{"compound": "BaMg2Ge2", "space_group": "Fmmm", "method": "BEEF-vdW", "cell volume per atom [Å^3/atom]": 25.4, "experiment": "BaMg2Ge2 (I4/mmm): volume = 24.71 Å³/atom (diffraction)"}
{"compound": "SrZrO3", "space_group": "R-3c", "method": "PET-OMat-S (machine-learned potential)", "cell volume per atom [Å^3/atom]": 14.2, "experiment": "SrZrO3 (Pnma): volume = 13.79 Å³/atom (diffraction)"}
{"compound": "BaCuCrAs2", "space_group": "I-4m2", "method": "DFT-HSE06", "cell volume per atom [Å^3/atom]": 22.4}
{"compound": "Ti2WC2Si", "space_group": "P3m1", "method": "PET-MAD-S 1.6 (machine-learned potential)", "cell volume per atom [Å^3/atom]": 12.0}
{"compound": "MoNi3Al2", "space_group": "P4/mmm", "method": "DFT-r2SCAN", "cell volume per atom [Å^3/atom]": 12.1}
{"compound": "Au3B2", "space_group": "R-3c", "method": "DFT-r2SCAN", "cell volume per atom [Å^3/atom]": 13.8}
{"compound": "Li6S2Se", "space_group": "I4/mmm", "method": "DFT-r2SCAN", "cell volume per atom [Å^3/atom]": 16.2}
{"compound": "MgZnSeTe", "space_group": "Cc", "method": "DFT-r2SCAN", "cell volume per atom [Å^3/atom]": 27.6}